Simulation summary

PbF2 [Fm-3m], (111) surface, 3.5 Å film; HSE06; theoretical band gap: 4.9 eV [experiment: bulk PbF2 (CaF2 type, Fm-3m): band gap 5.0 eV (approximate)]
Fe2CoNi [P4/mmm], (110) surface, 8.1 Å film; PBE; density of states within about 0.2 eV of the Fermi level: 0.800 states/eV per atom; spin polarisation near the Fermi level: -57.75 %; largest spin moment on one atom: 2.859 μB
aluminum nitride AlN, (10-10) surface, 10.8 Å thick layer; PBE0@PBE; electron affinity: 2.3 eV [experiment: AlN (P63mc): electron affinity 1.9 eV]
barium sulfide BaS2 [C2/c], neutral barium vacancy (V_Ba), 24 atoms/cell; r2SCAN+rVV10; net spin moment of the cell: 2 μB; largest spin moment on one atom: 0.114 μB
SnPtS4 [P2/m], sheet, 2 layers; PBE+D3(BJ); electron affinity: 4.9 eV
lanthanum yttrium oxide LaYO3 [P3m1], (11-20) surface, 7.6 Å thick layer; SevenNet-l3i5+D3(BJ) (machine-learned potential); surface energy: 1.3 J/m2
hafnium nickel silicide HfNi2Si2 [I4/mmm], neutral hafnium vacancy (V_Hf), vs. pure elements, 25 atoms/cell; r2SCAN; formation energy: 3.9 eV
titanium tin sulfide Ti2Sn3S10 [C2/m], two-dimensional (2D) nanosheet, 1-layer; MACE-MPA-0+D3(BJ) (machine-learned potential); formation energy: -0.8 eV/atom
InAlNSb [R3m], (11-20) surface, 3.8 Å thick layer; LDA; mean distance to the nearest neighbour: 2.061 Å; distance between the film's outermost nuclei: 3.177 Å; shortest distance between two atoms: 1.789 Å
cobalt silver silicide CoAgSi4 [R-3m], neutral cobalt antisite on the silicon site (Co_Si) (10-fold site), 24 atoms/cell; PBEsol; density of states within about 0.4 eV of the Fermi level: 0.427 states/eV per atom
ZrWS2Se2 [P3m1]; LDA (VWN); density of states within about 0.4 eV of the Fermi level: 0.264 states/eV per atom
Al2CS [R3m], (11-20) surface, 3.4 Å thick layer; LDA; theoretical smallest direct gap: 1.915 eV
chalcopyrite CuGaSe2 [I-42d]; SCAN; theoretical band gap: 0.4 eV [experiment: band gap 1.63 eV]
Al6AsP5 [Cm]; optB88-vdW (remark: doubtful); electron effective mass: 0.33 m_e
LaNiBP [P4/nmm], (100) surface, 8.1 Å thick layer; PBE (remark: doubtful: it includes the strain energy of another functional's geometry); surface energy: 1.2 J/m2
zirconium titanium oxide ZrTiO4 [I-4m2]; PBEsol; formation energy: -3.3 eV/atom [experiment: ZrTiO4 (alloy, Pbcn): formation enthalpy -2024 kJ/mol (298 K, oxide-melt solution calorimetry)]